formula, symmetry, system, method, remark, result, expt.
LiNbO3-type zinc metatitanate, -, +1% uniaxial strain along [1-100], DFT (PBE), doubtful, electron band mass 2.11 m0, -
Sb2GaP2As, "Imm2, #44", on the lattice of In2GaP2As, DFT (PBEsol), -, average nearest-neighbour interatomic distance 2.456 Å; avg. NN distance at the Sb site (4 neighbors) 2.661 Å, -
Ga2AlP3, P3m1, -0.5% biaxial strain in the (11-20) plane, GFN1-xTB (tight binding), -, energy relative to the unstrained structure 0.483 meV/atom; ⟨σ∥⟩ (tension positive) -0.713 GPa, -
ordered PbGe0.5Si0.5, "R3m, #160", -, DFT (PBE), -, V/N 32.0 A^3/atom, -
tetradymite-type Sb2SeTe2, R-3m, +3.6% uniaxial strain along [0001], PET-MAD-S 1.6+D3(BJ) (machine-learned potential), without LO-TO splitting, highest optical phonon frequency at Γ 189 1/cm, "unstrained Sb2SeTe2 (rhombohedral tetradymite-type, R-3m): highest zone-centre phonon = 168 cm⁻¹ (300 K, polarised micro-Raman)"
Nb3InN4, "Pm-3m, #221", -, DFT (PBEsol), -, V/N 11.0 A^3/atom, -
In3AlO6, Cm, -, DFT-LDA, -, computed band-gap energy 0.84 eV, -
In2Al3B3N8, "Pm, #6", -, DFT (PBEsol), -, electron band mass 0.32 m0, -